BaPbZr2O6 in P4/mmm | SevenNet-l3i5 (machine-learned potential) | volume per atom 15.2 Å³ per atom
AgBeP in P4/nmm | PBE | computed band-gap energy 0.00 eV
ordered Mg$_{0.75}$Zn$_{0.25}$O in Pm$\bar{3}$m, ε$_{biax}$ = +1.6% in the (001) plane | PBE | computed band-gap energy 1.93 eV
HfSi$_{3}$C$_{2}$Ge$_{2}$ in P3m1 | MACE-MPA-0 (machine-learned potential) | volume per atom 15.1 Å³ per atom
CsLaCl$_{4}$ in R$\bar{3}$m, keeping the CsLuCl$_{4}$ lattice | PBEsol | arithmetic mean of the Voigt and Reuss shear moduli 12.26 GPa | Young's modulus E in the Hill approximation 33.31 GPa | elastic stiffness coefficient c$_{11}$ 54.45 GPa | elastic stiffness coefficient c$_{12}$ 36.46 GPa | elastic stiffness coefficient c$_{13}$ 31.00 GPa
Ni$_{4}$Cu$_{5}$Sn$_{3}$ in P3m1 | PET-OMat-S (machine-learned potential) | elastic stiffness coefficient c$_{44}$ 27.26 GPa
SnO, two-dimensional structure, under an in-plane biaxial strain of +3% | PBE | electron affinity χ 2.60 eV
ordered In$_{0.5}$Ga$_{0.5}$N in P3m1 | HSEsol | computed minimum direct band gap 1.359 eV; vs expt.: In0.5Ga0.5N (alloy, wurtzite, P63mc): band gap 1.75 eV (film, 295 K, optical absorption)
Ag2Cu2Al in R3m, +1.6% biaxial strain in the (0001) plane | PBE | D(E) averaged from about 0.2 eV below to about 0.2 eV above E$_{F}$ 0.302 states/eV per atom
Hf3TiN4 in I4/mmm, +2.4% biaxial strain in the (001) plane, other dimensions held | PBE | computed band-gap energy 0.00 eV
SiO2 in I4/mmm, +0.5% biaxial strain in the (001) plane | r2SCAN | conduction-band effective mass 0.61 m_0; vs expt.: SiO2 (amorphous): electron mass 0.5 m_e (film, tunnelling effective mass, thermally grown thin oxide, Fowler-Nordheim tunnelling)
Ag$_{6}$GaSb in Pmm2, -2.25% [100] uniaxial strain | r2SCAN | D(E) averaged from about 0.2 eV below to about 0.2 eV above E$_{F}$ 0.279 states/eV per atom | elastic strain energy 2.139 meV per atom | uniaxial stress σ (positive in tension) -1.563 GPa
NaAuC$_{2}$N$_{2}$ in R$\bar{3}$, under 10 GPa | HSE06 | computed band-gap energy 0.74 eV
InS, sheet | PBE0@PBE | ionization potential (IP) 7.22 eV
Re$_{3}$S$_{5}$Se, two-dimensional structure, keeping the W$_{3}$S$_{5}$Se lattice | PBE | D(E) averaged from about 0.2 eV below to about 0.2 eV above E$_{F}$ 0.254 states/eV per atom
Ag$_{4}$PdNiSn$_{2}$ in Pm, ε$_{biax}$ = +3% in the (001) plane | PBEsol | first-shell Sn bond distance (max.) 3.019 angstrom | lattice strain Δd/d$_{0}$ of the (001) planes -3.607 %
Sn3SSe5 in R3, -0.75% biaxial strain in the (0001) plane | PBE+D3(BJ) | computed band-gap energy 0.52 eV; vs expt.: unstrained Sn3SSe5 (alloy, P-3m1): optical gap 1.41 eV (300 K, piezoreflectance)
W$_{2}$MoSi$_{6}$ in C222 | optB86b-vdW (remark: doubtful: it includes the strain energy of another functional's geometry) | formation energy from the elements -0.32 eV per atom
ordered Mg$_{0.4}$Cd$_{0.2}$Zn$_{0.4}$O in R3m | MACE-MPA-0 (machine-learned potential) | formation energy from the elements -1.93 eV per atom
TaWC$_{2}$ in Pmm2 | AM05 | computed band-gap energy 0.00 eV
Ti$_{2}$CrPt in Fm$\bar{3}$m | PET-OMat-S (machine-learned potential) | volume per atom 14.7 Å³ per atom
ordered AlP$_{0.5}$Sb$_{0.5}$ in R3m | PBE | formation energy from the elements -0.32 eV per atom
MoZrN$_{2}$ in P$\bar{6}$m2, keeping the HfZrN$_{2}$ lattice | PBEsol | D(E) averaged from about 0.2 eV below to about 0.2 eV above E$_{F}$ 0.705 states/eV per atom
ordered Zr$_{0.75}$Ti$_{0.25}$N in I4/mmm | r2SCAN | mass density 6.797 g/cm³ | ⟨d$_{NN}$⟩ 2.245 angstrom | lattice parameter a 4.520 angstrom | cell parameter along the c axis 18.06 angstrom